DFT results

compound	symmetry	case	experiment	functional	remark	result
Cs2SnCoO3	Pnma, No. 62	-	-	DFT-r2SCAN	-	highest spin moment of any atom 2.540 μB
SrCu3Mn4O12	Im-3	-	-	PBE+U	-	highest spin moment of any atom 3.750 μB
Sr3Ni2Sn4O14	C2, No. 5	-	-	DFT-r2SCAN	-	highest spin moment of any atom 1.950 μB
LiSbCr4O8	Imm2	-	-	DFT-r2SCAN	-	highest spin moment of any atom 2.810 μB
CaCr3Mn4O12	Im-3	-	-	PBE+U	-	highest spin moment of any atom 3.830 μB
Ba4Hf3VO12	P4/mmm	-	-	DFT-r2SCAN	-	highest spin moment of any atom 0.980 μB
VHfCN	P4/mmm	-	-	DFT-PBEsol	doubtful	highest spin moment of any atom 0.003 μB
HfTi2VO8	Pm, No. 6	[100] axis strained by +2.4%, remaining dimensions unchanged	-	r2SCAN+D3(BJ)-ATM	-	highest spin moment of any atom 0.787 μB
TiCo3O6	R3, No. 146	-	-	DFT-PBE	-	highest spin moment of any atom 2.387 μB
VCl3	R-3	-	-	rVV10	not the ground state	highest spin moment of any atom 1.650 μB
BiVTe3	-	sheet, on the lattice of BiSbTe3	-	DFT (LDA)	-	highest spin moment of any atom 2.038 μB
Zn2BiVO6	P-1	-	-	PBE+U	-	highest spin moment of any atom 0.000 μB
Na2CoNiO4	Pc, No. 7	-	-	PBE+U	-	highest spin moment of any atom 3.190 μB
NaFeO2	C2/m, No. 12	-2% (001) biaxial strain	unstrained NaFeO2 (β, Pna21): ordered moment 4.2 μB (for Fe, 290 K)	PBEsol+U	-	highest spin moment of any atom 4.124 μB
MnBi2S4	-	two-dimensional (2D) nanosheet	-	RPBE	-	highest spin moment of any atom 4.259 μB
Cs2Fe3TiF12	C2/m	-	-	DFT-r2SCAN	-	highest spin moment of any atom 3.770 μB
YCrO3	Pnma, No. 62	FM spin arrangement	YCrO3 (Pnma): ordered moment 2.96 μB (for Cr, 4.2 K)	DFT-PBE	-	highest spin moment of any atom 2.370 μB
Sc2Ni2N3I3	P-6m2	-	-	HSEsol	-	highest spin moment of any atom 1.571 μB
RbNiCl3	P63/mmc	+1% uniaxial strain along [0001]	unstrained RbNiCl3 (P63/mmc): ordered moment 1.2 μB (for Ni, neutron diffraction)	DFT-r2SCAN	-	highest spin moment of any atom 1.575 μB; total energy per atom referenced to zero strain 0.330 meV/atom; uniaxial stress (+ tensile, − compressive) 0.584 GPa
FeNiP	Pm, No. 6	+1% (010) biaxial strain	-	DFT-PBE	-	highest spin moment of any atom 2.031 μB; total energy per atom referenced to zero strain 2.044 meV/atom; mean in-plane normal stress in the tension-positive convention 2.937 GPa
Rb2AgCrF6	Fm-3m, No. 225	under uniaxial strain of -3% in the [110] direction	-	DFT-PBE	-	highest spin moment of any atom 2.817 μB; total energy per atom referenced to zero strain 2.173 meV/atom; uniaxial stress (+ tensile, − compressive) -1.237 GPa
Bi2CoAlO6	Pmm2	-	-	LDA+U	not the ground state	highest spin moment of any atom 2.974 μB
spinel Co3O4	-	at p = 4.5 GPa	Co3O4 (Fd-3m) at ambient pressure: ordered moment 3.25 μB (for Co, 4.2 K, Co2+ site)	DFT-HSE06	-	highest spin moment of any atom 2.640 μB
Na2InCrO4	C2/m, No. 12	+1.5% (001) biaxial strain	-	DFT-r2SCAN	-	highest spin moment of any atom 2.925 μB